Li2MnCl4 (space group Cmmm) by r²SCAN+rVV10 -> maximum site-projected spin moment 4.405 μB
Cd$_4$MnSe$_5$ (space group R3m), at 4 GPa by revPBE -> maximum site-projected spin moment 4.114 μB
Dy$_2$Mn$_{17}$C$_3$ (space group R$\bar{3}$m) by PBE -> volume per atom 12.0 Å^3/atom
ordered Hf$_{0.25}$Zr$_{0.5}$Ti$_{0.25}$O$_2$ (space group Pmm2), at 6 GPa by PBEsol -> calculated lowest direct band-gap energy E$_{dir}$ 1.837 eV
SrSbP (space group P4/nmm), +2.4% isotropic strain within the (001) plane by r2SCAN -> calculated E$_g$ 0.00 eV
hexagonal Na$_3$Sb (space group P6$_3$/mmc), +1.5% equibiaxial strain in (0001), other strain components zero by PBE+D3(BJ) -> E(ε) − E(0) 2.415 meV per atom, mean biaxial stress (tension positive) 0.892 GPa
full-Heusler LiRhGa$_2$ by r2SCAN -> cell parameter a 6.007 Å, crystal density 7.639 g/cm³, average distance from each atom to its closest neighbor 2.601 Å [experiment: a = 6 Å (single crystal, 295 K, single-crystal X-ray diffraction)]
Ge$_2$SnMgO$_4$ (space group P4mm), at 6 GPa by HSE06@PBE -> calculated E$_g$ 2.07 eV
TaW$_2$Mo$_3$C$_6$ (space group P3m1) by RPBE -> electronic density of states near the Fermi level (within about 0.4 eV) 0.286 states/eV per atom
TiSiO$_4$ (space group Cmmm), -2.25% isotropic strain within the (010) plane by PBEsol -> maximum distance from Ti to its first-shell neighbors 1.996 Å, out-of-plane strain normal to (010) 0.467 %
CoAu$_2$Cu$_3$ (space group P2/m), +1% equibiaxial strain in (001), other strain components zero by PBE -> electronic density of states near the Fermi level (within about 0.2 eV) 0.621 states/eV per atom, degree of spin polarisation around E$_F$ -53.16 %, maximum site-projected spin moment 1.675 μB, mean biaxial stress (tension positive) 3.224 GPa
TaRuCoAl (space group P4mm) by r2SCAN (remark: without LO-TO splitting) -> highest-frequency Γ mode without LO–TO splitting 378 cm⁻¹
CdSnP$_2$ (space group I$\bar{4}$2d), using the ZnSnP$_2$ cell parameters by PBEsol (remark: without LO-TO splitting) -> highest-frequency Γ mode without LO–TO splitting 394 cm⁻¹
GeBi$_2$Te$_4$, nanosheet, biaxially strained in plane by +3% by MS2 (remark: doubtful) -> electron affinity χ 4.79 eV
MgAlCH (space group P4/mmm), uniaxially strained by -0.75% along [110] by PBEsol -> min. optical phonon freq. at Γ (imag. as negative) 188.7 cm⁻¹
CeOS (space group F$\bar{4}$3m) by LDA -> min. optical phonon freq. at Γ (imag. as negative) 149.4 cm⁻¹, birefringence Δn (n$_e$ − n$_o$) 0.000
Ti3PtSi4 (space group Pm) by WC -> electronic density of states near the Fermi level (within about 0.2 eV) 0.635 states/eV per atom
Cs$_2$RbI$_3$ (space group I4/mmm) by r²SCAN+D3(BJ) (remark: doubtful: it includes the strain energy of another functional's geometry) -> enthalpy of formation -1.96 eV per atom
hexagonal close-packed K by PBEsol (remark: doubtful) -> volume per atom 71.1 Å^3/atom [experiment: K (Im-3m): volume 72.23 Å³/atom (78 K, diffraction)]
CdSiN$_2$ (space group P$\bar{6}$m2) by PBE+D3(BJ) -> electronic density of states near the Fermi level (within about 0.2 eV) 0.481 states/eV per atom, average electron speed at the Fermi level 3.938 10⁵ m/s
Be$_4$CuAl (space group F$\bar{4}$3m), -1.5% isotropic strain within the (110) plane by PBE -> volume per atom 9.4 Å^3/atom
Al$_4$P$_3$N (space group Amm2) by HSE06 -> calculated E$_g$ 0.42 eV
Cs$_3$NiCl$_5$ (space group I4/mcm) by PBE -> magnetization M 0.22 μB/atom
SnGe3Te4 (space group C2/m) by PBEsol -> calculated lowest direct band-gap energy E$_{dir}$ 0.216 eV
ordered MoS$_{1.75}$Se$_{0.25}$ (space group Pm), -1.5% isotropic strain within the (001) plane by HSE06@PBE -> calculated lowest direct band-gap energy E$_{dir}$ 1.691 eV
In$_3$As$_2$Sb (space group P2/m) by PBEsol -> volume per atom 24.3 Å^3/atom
ordered Cd$_{0.5}$Zn$_{0.5}$Se$_{0.5}$Te$_{0.5}$ (space group P3m1) by PBE -> cell parameter a 4.361 Å, unit cell dimension c 7.150 Å, crystal density 5.419 g/cm³, average distance from each atom to its closest neighbor 2.582 Å, distance from tellurium to the closest atom in its first coordination shell 2.673 Å, maximum distance from Te to its first-shell neighbors 2.848 Å
ordered Cd$_{0.75}$Hg$_{0.25}$S$_{0.25}$Te$_{0.75}$ (space group Pm), -0.5% isotropic strain within the (100) plane by Stillinger-Weber (force field) -> E(ε) − E(0) 0.438 meV per atom, mean biaxial stress (tension positive) -0.440 GPa
CoIr$_2$Si$_6$ (space group P$\bar{3}$m1), uniaxially strained by +1% along [1$\bar{1}$00] by PBE -> volume per atom 14.8 Å^3/atom
ordered AlAs$_{0.75}$Sb$_{0.25}$ (space group R3m) by PBE -> cell parameter a 4.141 Å, unit cell dimension c 40.64 Å, crystal density 3.751 g/cm³, average distance from each atom to its closest neighbor 2.505 Å, distance from arsenic to the closest atom in its first coordination shell 2.482 Å, maximum distance from As to its first-shell neighbors 2.518 Å
InAl$_2$P$_2$As (space group P3m1) by PET-OMat-S (machine-learned potential) -> volume per atom 23.5 Å^3/atom
2H-CuAlO$_2$ by MACE-MPA-0 (machine-learned potential) -> E − E(P3m1) -416.0 meV per atom